r²SCAN run on Pt2Si (space group I4/mmm), -2% uniaxial strain along [110] finished: lattice constant a = 3.905 Å, lattice constant c = 6.026 Å, density = 15.12 g/cm³, mean distance to the nearest neighbour = 2.466 Å, shortest distance from Si to its first shell of neighbours = 2.466 Å, longest distance from Si to its first shell of neighbours = 2.466 Å; vs measured: unstrained Pt2Si (α, ZrH2 type, I4/mmm): density = 15.196 g/cm³ (at 34 at.% Si, X-ray density); unstrained Pt2Si (I4/mmm): a = 3.948, c = 5.963 Å (diffraction)
PET-OMat-S (machine-learned potential) run on BaSrCl4 (space group P4/mmm), +1.6% biaxial strain in the (110) plane finished: volume = 32.2 Å³/atom
HSE run on RhIn2 (space group Fm-3m) finished: lowest optical phonon at the zone centre (negative if imaginary) = 143.3 cm⁻¹
r²SCAN run on ZnPd2Ni4Nb (space group #115) finished: density = 9.908 g/cm³, mean distance to the nearest neighbour = 2.598 Å, lattice constant a = 3.713 Å, lattice constant c = 7.367 Å, mean distance from the Nb site to its 12 nearest neighbours = 2.629 Å
r²SCAN run on SrLaPt2P2 (space group P-3m1), +1% biaxial strain in the (0001) plane finished: lattice constant a = 4.212 Å, lattice constant c = 8.549 Å, density = 8.578 g/cm³, mean distance to the nearest neighbour = 2.698 Å, shortest distance from Sr to its first shell of neighbours = 3.279 Å, longest distance from Sr to its first shell of neighbours = 3.293 Å
HLE16 run on C13H10N4O5 (space group #5) (remark: doubtful) finished: mean electron effective mass = 6.79 m_e
GGA-PBEsol run on Al2GaCo3 (space group #139), I4/mmm order with 67% unlike pairs finished: density of states within about 0.4 eV of the Fermi level = 0.545 states/eV per atom, energy relative to the P4/mmm order = -0.010 meV/atom
rVV10 run on VW2Se4Te2 (space group #156), -3% biaxial strain in the (0001) plane, other dimensions held finished: mean distance to the nearest neighbour = 2.608 Å, shortest distance from V to its first shell of neighbours = 2.692 Å, longest distance from V to its first shell of neighbours = 2.695 Å